Computed values

At the r2SCAN shifted to the HSE06 gap level, monoclinic CuYSrS3 [P21/m] shows a long-wavelength refractive index of 2.36, a high-frequency relative permittivity of 5.56, a n at 589 nm of 2.51, a long-wavelength Δn of 0.097, a refractive-index anisotropy at 589 nm of 0.156 and a direct absorption onset at α = 1 μm⁻¹ of 2.58 eV.
At the r2SCAN+rVV10 shifted to the HSE06 gap level, rhombohedral Pu3CeTl4S8 [R-3m] shows a long-wavelength refractive index of 2.46, a high-frequency relative permittivity of 6.06, a n at 589 nm of 2.61, a long-wavelength Δn of 0.117, a refractive-index anisotropy at 589 nm of 0.198 and a direct absorption onset at α = 1 μm⁻¹ of 2.49 eV.
At the r2SCAN shifted to the HSE06 gap level, CaCu3Ti4O12 [Im-3] shows a long-wavelength refractive index of 2.35, a high-frequency relative permittivity of 5.53, a n at 589 nm of 2.45, a reciprocal dispersive power of 17, a direct absorption onset at α = 1 μm⁻¹ of 3.56 eV and a calculated onset–gap separation (E_onset − E_gap) of 0.33 eV. In the lab, it shows an electronic permittivity of 6.5 (perovskite-derived cubic, single crystal, infrared reflectivity fit). In the lab, CaCu3Ti4O12 (Im-3) shows a refractive index of 2.85 (film, at 532 nm).
According to r2SCAN+rVV10 shifted to the HSE06 gap, monoclinic MgAgKCl4 [P21/m] has a long-wavelength refractive index of 1.69, a high-frequency relative permittivity of 2.87, a n at 589 nm of 1.72, a long-wavelength Δn of 0.033, a refractive-index anisotropy at 589 nm of 0.035 and a reciprocal dispersive power of 44.
According to r2SCAN+rVV10 shifted to the HSE06 gap, triclinic TiRbSeS2 [P-1] has a long-wavelength refractive index of 2.55, a high-frequency relative permittivity of 6.50, a n at 589 nm of 3.08, a long-wavelength Δn of 0.568, a refractive-index anisotropy at 589 nm of 1.181 and a direct absorption onset at α = 1 μm⁻¹ of 1.92 eV.
According to r2SCAN shifted to the HSE06 gap, monoclinic ZnK2PH [P21/m] has a long-wavelength refractive index of 2.23, a high-frequency relative permittivity of 4.95, a n at 589 nm of 2.49, a long-wavelength Δn of 0.406, a refractive-index anisotropy at 589 nm of 0.605 and a reciprocal dispersive power of 4.4.
At the r2SCAN shifted to the HSE06 gap + SOC level, monoclinic BiAgBaSe3 [P21/m] shows a long-wavelength refractive index of 3.10, a high-frequency relative permittivity of 9.58, a n at 589 nm of 3.85, a long-wavelength Δn of 0.175, a refractive-index anisotropy at 589 nm of 0.416 and a direct absorption onset at α = 1 μm⁻¹ of 1.42 eV.
At the r2SCAN+rVV10 shifted to the HSE06 gap level, tetragonal BiMnK [P4/nmm] shows a long-wavelength refractive index of 3.03, a high-frequency relative permittivity of 9.17, a n at 589 nm of 3.78, a long-wavelength Δn of 0.239, a refractive-index anisotropy at 589 nm of 0.338 and a direct absorption onset at α = 1 μm⁻¹ of 1.26 eV.
According to r2SCAN+rVV10 shifted to the HSE06 gap, monoclinic C9H6OS [Pc] has a long-wavelength refractive index of 1.97, a high-frequency relative permittivity of 3.89, a n at 589 nm of 2.08, a long-wavelength Δn of 0.622, a refractive-index anisotropy at 589 nm of 0.755 and a reciprocal dispersive power of 11.
At the r2SCAN shifted to the HSE06 gap level, Mg2ZnO3 [Cc] shows a long-wavelength refractive index of 1.73, a high-frequency relative permittivity of 2.99, a n at 589 nm of 1.76, a long-wavelength Δn of 0.002, a refractive-index anisotropy at 589 nm of 0.003 and a reciprocal dispersive power of 33.
According to r2SCAN+rVV10 shifted to the HSE06 gap, triclinic CsAs2S4 [P-1] has a long-wavelength refractive index of 2.63, a high-frequency relative permittivity of 6.93, a n at 589 nm of 2.92, a long-wavelength Δn of 0.614, a refractive-index anisotropy at 589 nm of 0.881 and a reciprocal dispersive power of 5.9.
At the r2SCAN shifted to the HSE06 gap level, tetragonal ordered LiHf0.5Ti0.5PtGa [P-4m2] shows a long-wavelength refractive index of 3.99, a high-frequency relative permittivity of 15.9, a n at 589 nm of 5.50, a long-wavelength Δn of 0.014, a refractive-index anisotropy at 589 nm of 0.242 and a direct absorption onset at α = 1 μm⁻¹ of 2.12 eV.